Simulation summary

At the DFT-LDA level, yttrium monoantimonide (#225) (on the lattice of YAs) shows a C44 of 20.52 GPa.

At the DFT (PBEsol) level, Ba2MnVSb4 (#119) (+1.5% biaxial strain in the (001) plane) (remark: not the ground state) shows a cell volume per atom of 28.9 Å3/atom.

According to MACE-MPA-0 (machine-learned potential), EuCaTi2O6 (#123) has a cell volume per atom of 12.0 Å3/atom.

At the PBE+D3 level, Zn3In2Te6 (P3m1) (remark: doubtful: it includes the strain energy of another functional's geometry) shows a formation energy of -0.44 eV/atom.

According to DFT-LDA, VSnS4 (#156) (-0.5% biaxial strain in the (0001) plane) has a magnetic moment per atom of 0.17 μ_B/atom.

According to DFT (PBE), AuCu3Sn4 (#12) (-1.5% biaxial strain in the (001) plane) has a cell volume per atom of 20.6 Å3/atom.

According to r2SCAN meta-GGA, NaInW2O8 (P2/c) (P2/c order with 0% unlike pairs) has a cell volume per atom of 12.3 Å3/atom. In the lab, NaInW2O8 (P2/c) shows a volume of 12.27 Å³/atom (diffraction).

At the PBE+U level, Ag6MnO5 (#63) shows a magnetic moment per atom of 0.00 μ_B/atom.

According to DFT (PBEsol), fcc platinum monohydride has an electronic density of states near the Fermi level (within about 0.2 eV) of 0.261 states/eV per atom and an average electron speed at the Fermi level of 7.396 10⁵ m/s.

According to PET-OMAD-S+D3(BJ) (machine-learned potential), a two-dimensional (2D) nanosheet of Hf3S5Se (+0.75% biaxial strain in its plane) has a strain energy of 1.117 meV atom⁻¹ and a mean in-plane 2D stress (positive = tensile) of 0.635 N/m.

According to Stillinger-Weber (force field), a two-dimensional (2D) nanosheet of WSeTe (+1.6% biaxial strain in its plane) has a lowest zone-center optical phonon frequency (negative if imaginary) of 130.3 1/cm.

According to DFT (PBE), cubic diamond (carbon) has a cell volume per atom of 5.7 Å3/atom. When it is measured, the volume is 5.67 Å³/atom (313 K, diffraction).